ScIn2AlN4 (P-42m), on the lattice of ScGa2AlN4
functional: PBE
average nearest-neighbor distance: 1.916 Å
mean In-site bond distance (CN = 4): 2.073 Å

CsKTe (F-43m)
functional: r2SCAN+D4
lowest optical phonon frequency at Γ (imaginary shown as negative): 77.45 cm^-1

PdNiAg2 (Pmmm), +0.8% biaxial strain in the (010) plane
functional: RPBE
remark: doubtful
density of electronic states g(E) within roughly 0.2 eV on either side of the Fermi level: 0.993 states/eV per atom
spin polarisation near the Fermi level: -59.74 %

WTi2 (I4/mmm)
functional: PW91
density of electronic states g(E) within roughly 0.2 eV on either side of the Fermi level: 1.708 states/eV per atom
mean carrier speed at the Fermi energy: 2.742 10⁵ m/s

Al2S3 (R-3c)
functional: PBE
calculated Eg^dir: 2.777 eV
expt.: Al2S3 (α, P61): band gap 4.1 eV (300 K)

SnPtTe4 (P2/m), -3% biaxial (010) strain at constant perpendicular cell length
functional: rev-vdW-DF2
remark: doubtful
density of electronic states g(E) within roughly 0.2 eV on either side of the Fermi level: 0.401 states/eV per atom

tetragonal zirconia
functional: PET-OMat-S+D3(BJ) (machine-learned potential)
remark: without LO-TO splitting
highest-frequency Γ mode without LO–TO splitting: 635 cm^-1
expt.: highest zone-centre phonon 648 cm⁻¹ (tetragonal, powder, Raman spectroscopy)

ordered W0.75Mo0.25S1.5Se0.5 (P3m1), ε_[11-20] = +3%, uniaxial
functional: rSCAN
calculated Eg^dir: 1.059 eV

Pb3STe2 (I4/mmm), ε_[001] = -1.2%, uniaxial
functional: PBEsol
unit cell dimension a: 4.455 Å
c-axis lattice parameter: 18.53 Å
mass density: 8.207 g/cm^3
average nearest-neighbor distance: 3.019 Å
minimum first-shell coordination distance d_min of Te: 3.150 Å
maximum distance from Te to its first-shell neighbors: 3.229 Å

NaCrTeS4 (P2/m)
functional: SevenNet-0 (machine-learned potential)
volume per atom: 23.6 A^3/atom

Ru2CoPd (P4/mmm)
functional: PBE
remark: doubtful
net spin moment: 0.38 Bohr magnetons per atom

PbSnSSe (R3m)
functional: rev-vdW-DF2
mass density: 5.297 g/cm^3
average nearest-neighbor distance: 2.744 Å
unit cell dimension a: 3.946 Å
c-axis lattice parameter: 30.47 Å
mean Sn-site bond distance (CN = 4): 2.898 Å

1T-titanium diselenide (P-3m1), (0001) plane strained biaxially by -0.8%
functional: rev-vdW-DF2
remark: without LO-TO splitting
highest-frequency Γ mode without LO–TO splitting: 303 cm^-1

Ta8CN7 (Pm)
functional: r2SCAN
volume per atom: 13.0 A^3/atom

Fe4CoPd (Pm)
functional: PBEsol
net spin moment: 2.06 Bohr magnetons per atom

Pb2ZrTiO6 (I4mm)
functional: SCAN
remark: doubtful: it includes the strain energy of another functional's geometry
heat of formation: -2.68 eV/atom

tin dioxide (P42/nmc)
functional: PBEsol
mass density: 7.319 g/cm^3
average nearest-neighbor distance: 2.033 Å
unit cell dimension a: 3.558 Å
c-axis lattice parameter: 5.403 Å
mean Sn-site bond distance (CN = 4): 2.033 Å
expt.: SnO2 (phase not stated): density 6950 kg/m³ (tetragonal)

Co3Ni2Si10 (Immm), applied [001]–[100] shear of +3.6%
functional: PBE
remark: doubtful: the average over energy may be far from the value at the Fermi level itself, and can even change the other way
density of electronic states g(E) within roughly 0.4 eV on either side of the Fermi level: 0.224 states/eV per atom

ordered Ge0.5Si2.5N4 (Pm), +2% biaxial (001) strain at constant perpendicular cell length
functional: rSCAN
calculated band gap: 4.25 eV

hafnium monosilicide (Cmmm), keeping the TiSi lattice
functional: PBE
remark: without LO-TO splitting
highest-frequency Γ mode without LO–TO splitting: 400 cm^-1

Mg3Ag4In (R-3m), (0001) plane strained biaxially by -0.5%
functional: revTPSS
density of electronic states g(E) within roughly 0.2 eV on either side of the Fermi level: 0.252 states/eV per atom

C3Si5 (Pm)
functional: GFN1-xTB (tight binding)
volume per atom: 13.8 A^3/atom

TiHf2NbO8 (Cmm2)
functional: LDA
maximum distance from Nb to its first-shell neighbors: 2.026 Å

ordered HgS0.5Se0.5 (Pmc21)
functional: PBEsol
compression modulus: 55 GPa